DFT results

According to r²SCAN, spinel Zr3N4 has a mean atomic volume of 14 A^3/atom. Experimentally, Zr3N4 (I-43d) has a volume of 10.94 Å³/atom (diffraction).
According to optB86b-vdW, Pb4TeSe3 (space group Pm-3m) has a mean atomic volume of 31 A^3/atom.